Calculated properties

LiBC4N4 (No. 215); r2SCAN; volumetric mass density 1.17 g/cm³; E_coh per atom 5.62 eV atom⁻¹; vs expt.: density = 1.228 g/cm³ (cubic, calculated from X-ray cell)
KNa2Au3Te3 (R-3c); r2SCAN; calculated VBM–CBM gap 1.80 eV
Be2H(NH2)Br2 (No. 5); r2SCAN+rVV10; formation energy -0.75 eV atom⁻¹
Cu2Co9O11 (I-4m2); r2SCAN+U (remark: the magnetic order is undecided); maximum on-site magnetic moment 2.49 μ_B; μ_0M_s 0.09 T; magnitude of the spin polarization at the Fermi level 100 %; energetic preference for ferromagnetism over the lowest-lying alternative ordering -56 meV per magnetic atom
HgTa2O6 (No. 14); PBE; calculated minimum direct band gap 2.81 eV
NaTl2MoF6 (No. 225); r2SCANh; calculated VBM–CBM gap 2.64 eV
Mn2NiBi2 (No. 115); r2SCAN; total magnetic moment per atom 1.65 μ_B/atom
MoFeCo4Ga2 (No. 166); r2SCAN; formation energy -0.17 eV atom⁻¹
CuTi3S6 (No. 148); r2SCAN; volumetric mass density 3.75 g/cm³; decomposition energy (negative if stable) 32 meV per atom; E_coh per atom 4.94 eV atom⁻¹; electronic density of states at the Fermi level N(E_F) 0.39 per eV per atom
Cs2PdClF5 (No. 107); HSE06; calculated VBM–CBM gap 3.63 eV
KCo2Ge2 (I4/mmm); r2SCAN; volumetric mass density 5.23 g/cm³; E_coh per atom 3.60 eV atom⁻¹; electronic density of states at the Fermi level N(E_F) 0.54 per eV per atom
BaBiAuO2 (No. 11); r2SCAN+rVV10; formation energy -1.53 eV atom⁻¹
RbCrI3 (P21/c); r2SCAN+rVV10; formation energy -1.05 eV atom⁻¹
Na2SBr6 (No. 148); r2SCAN+rVV10; volumetric mass density 3.74 g/cm³; decomposition energy (negative if stable) 72 meV per atom; E_coh per atom 2.33 eV atom⁻¹
CoPt2 (No. 71); r2SCAN; total magnetic moment per atom 0.92 μ_B/atom
Nd2CuO4 (No. 64); a study of an altermagnet's splitting in HSE06 (with r2SCAN's k-mesh correction) (remark: from a coarse k-mesh); mean AM spin splitting at the HSE06 level 0.009 eV
LiTcO4 (No. 227); HSE06; calculated minimum direct band gap 4.67 eV
RbNaCu6S4 (P-1), gap: HSE06, wavelength: 589, thickness: 500; r2SCAN; calculated Kane parameter E_p for the transition across the lowest direct bandgap 0.39 eV
BeV4N5 (No. 160); r2SCAN (remark: the magnetic order is undecided); maximum on-site magnetic moment 0.47 μ_B; μ_0M_s 0.11 T; magnitude of the spin polarization at the Fermi level 53 %; energetic preference for ferromagnetism over the lowest-lying alternative ordering 0.0 meV per magnetic atom
LiMgAlF6 (No. 149); HSE06; formation energy -3.58 eV atom⁻¹
LiYbF4 (I41/a); HSE06; calculated VBM–CBM gap 6.73 eV
NbBeB (No. 194); PBE; formation energy -0.66 eV atom⁻¹
Na3Mn3BiP2 (No. 12); r2SCAN+rVV10; calculated minimum direct band gap 0.98 eV
Li4Ga3H12(BH4) (No. 25); r2SCAN; volumetric mass density 1.73 g/cm³; decomposition energy (negative if stable) 32 meV per atom; E_coh per atom 2.62 eV atom⁻¹
U3Si2C2 (No. 139); r2SCAN; volumetric mass density 11.05 g/cm³; decomposition energy (negative if stable) 322 meV per atom; E_coh per atom 5.91 eV atom⁻¹; electronic density of states at the Fermi level N(E_F) 1.23 per eV per atom
SbBrO2F6 (P2/c); r2SCAN+D4; volumetric mass density 3.87 g/cm³; decomposition energy (negative if stable) 54 meV per atom
Li2Mn2O3 (I-4m2), start: HSE06; G0W0 from HSE06; G₀W₀(HSE06) fundamental gap 3.80 eV; minimum spin-conserving direct band gap (HSE06+G0W0) 4.00 eV; CBM exchange splitting (G0W0, HSE06 starting point) 0.00 eV; VBM exchange splitting ΔE_ex (G₀W₀/HSE06) 0.00 eV
Cs2AgInBr6 (No. 123); HSEsol; calculated minimum direct band gap 1.58 eV; volumetric mass density 4.87 g/cm³; decomposition energy (negative if stable) 20 meV per atom; vs expt.: Cs2AgInBr6 (Fm-3m): optical gap = 2.36 eV (powder, diffuse reflectance)
CsSrI3 (No. 63); rev-vdW-DF2; decomposition energy for loss of solid I 2.67 eV per I atom
Sr2SbBr (No. 166); r2SCAN; volume per atom 37.0 Å³/atom
MnS (No. 57); r2SCAN; total magnetic moment per atom 0.00 μ_B/atom
Nb4O5 (No. 65); PBE; volume per atom 12.5 Å³/atom; vs expt.: Nb4O5 (P42/nmc): volume = 11.83 Å³/atom (diffraction)